Calculated properties

Q: What does HSE06+D3(BJ) give for a sheet of TaPt2S3Se3 (Cm) (1 layer)?
A: The computed band gap is 0.00 eV.

Q: What does HSE06+SOC give for a neutral I vacancy defect (VI) (site 2 of 2) in monoclinic F$_2$I$_2$O$_6$Sn (P2$_1$) (44-atom simulation cell) (remark: doubtful)?
A: The computed widest gap near the Fermi level is 3.221 eV.
Measurements on undoped F2I2O6Sn (P21) find a band gap of 4.08 eV.

Task: estimate the r2SCAN meta-GGA result for monoclinic ordered Cu$_2$Si$_{0.5}$Ge$_{0.5}$Te$_3$ (Cm).
Answer: transverse speed of sound in a polycrystal 2.102 km/s and elastic Debye temperature 234.7 K

Task: estimate the HSEsol result for tetragonal As$_4$AuPt$_3$Sr$_2$ (P$\bar{4}$m2).
Answer: density of states within about 0.4 eV of the Fermi level 0.305 states/eV per atom

Q: What does r2SCAN+D3(BJ)+SOC give for Zn4Hg4TeSSe6 (Pm) (remark: doubtful: it includes the strain energy of another functional's geometry)?
A: The energy of mixing from Zn2Hg2SSe3 and Zn2Hg2TeSe3 in the R3m structure is 1.995 meV/atom.

Task: estimate the r2SCAN meta-GGA result for a (1 1 0)-oriented tetragonal Ga$_4$RhSc$_5$ surface (P4/mmm) (4.7 Å slab).
Answer: work function 3.67 eV

Task: estimate the WC result for rhombohedral Hf$_5$N$_6$Nb (R32) (remark: doubtful: it includes the strain energy of another functional's geometry).
Answer: formation energy -1.80 eV/atom

Task: estimate the r2SCAN+rVV10 result for the (10-10) surface of Mg3PdAl3Ge2 (P-62m) (17.5 Å film).
Answer: density of states within about 0.2 eV of the Fermi level 0.266 states/eV per atom

Q: What does HSE06 hybrid DFT give for a neutral La vacancy defect (VLa) in tetragonal LaSc$_2$Zn (P4/mmm) (relative to the pure elements, supercell of 32 atoms) (remark: doubtful: it includes the strain energy of another functional's geometry)?
A: The formation energy is 1.57 eV.

Q: What does r2SCAN meta-GGA give for a (0 1 0)-oriented monoclinic ordered In$_{0.5}$Ga$_{0.5}$S surface (P2$_1$/m) (9.2 Å slab)?
A: The surface energy is 0.29 J/m2.

Q: What does GGA-PBEsol give for a (1 1 0)-oriented tetragonal AgMgSr$_2$ surface (P4/mmm) (5.5 Å slab) (remark: doubtful)?
A: The density of states within about 0.2 eV of the Fermi level is 1.064 states/eV per atom.

Q: What does HSE06 hybrid DFT give for a (1 0 0)-oriented orthorhombic AlLa$_2$Ru$_2$ surface (Immm) (4.0 Å slab)?
A: The computed band gap is 0.00 eV.

Q: What does GGA-PBEsol give for an Au atom occupying a Pd lattice site (AuPd) in tetragonal PdTa (P4/nmm) (substitution level 1/16)?
A: The density of states within about 0.4 eV of the Fermi level is 0.634 states/eV per atom.

Task: estimate the HSE06 hybrid DFT result for a Se atom occupying a Bi lattice site (SeBi) in rhombohedral Bi$_2$Te$_3$ (R$\bar{3}$m) (doped with 7.14% selenium).
Answer: computed widest gap near the Fermi level 0.983 eV and computed gap between filled and empty levels 0.000 eV
Experimentally, undoped Bi2Te3 (R-3m) has a band gap of 0.15 eV (0 K).

Task: estimate the OFR2 result for Nb substituting for Sc (4-fold site) in Sc2CrC2 (C2/m) (1 in 12) (remark: doubtful: it includes the strain energy of another functional's geometry).
Answer: substitution energy -0.06 eV

Q: What does PET-OMAD-S (machine-learned potential) give for neutral Pt on the Hf site (PtHf) in tetragonal Hf$_2$PtSi$_2$ (P4/mbm) (relative to the pure elements, supercell of 40 atoms)?
A: The formation energy is 1.65 eV.

Task: estimate the r2SCAN+rVV10 result for the (100) surface of TiV6Mn2 (C2/m) (17.6 Å film).
Answer: surface energy 3.64 J/m2

Q: What does r2SCAN+D3(BJ) give for WMoVSe6 (Cm)?
A: The formation energy is -0.72 eV/atom.

Q: What does r2SCAN meta-GGA give for a Co atom occupying a Ni lattice site (CoNi) (site 1 of 2) in tetragonal Al$_4$Ni$_3$Rh (P4/mmm) (substitution level 1/12)?
A: The density of states within about 0.4 eV of the Fermi level is 0.474 states/eV per atom.

Q: What does SevenNet-0 (machine-learned potential) give for a (1 1 0)-oriented cubic Cu$_2$GaZr surface (Fm$\bar{3}$m) (4.3 Å slab)?
A: The surface energy is 1.39 J/m2.

Q: What does r2SCAN meta-GGA give for a Cd atom occupying a Mg lattice site (CdMg) (site 3 of 3) in trigonal Mg$_2$Pt$_3$Zr (P$\bar{3}$m1) (substitution level 1/12)?
A: The lattice constant a is 4.579 Å, the lattice constant c is 11.15 Å, the mean distance from the doped site to its 14 nearest neighbours is 3.003 Å and the change in volume per atom is 0.389 %.

Task: estimate the HSE06 hybrid DFT result for a (1 0 0)-oriented tetragonal Cr$_2$O$_8$ScY surface (I$\bar{4}$m2) (6.9 Å slab).
Answer: electron affinity 4.73 eV

Q: What does GGA-PBEsol give for the (110) surface of Ag2CdSiSe2Te2 (Fmm2) (9.1 Å film)?
A: The surface energy is 0.38 J/m2.

Q: What does GGA-PBEsol give for a (1 0 0)-oriented tetragonal CuIr$_3$Zn$_4$ surface (I4/mmm) (8.4 Å slab)?
A: The work function is 4.83 eV.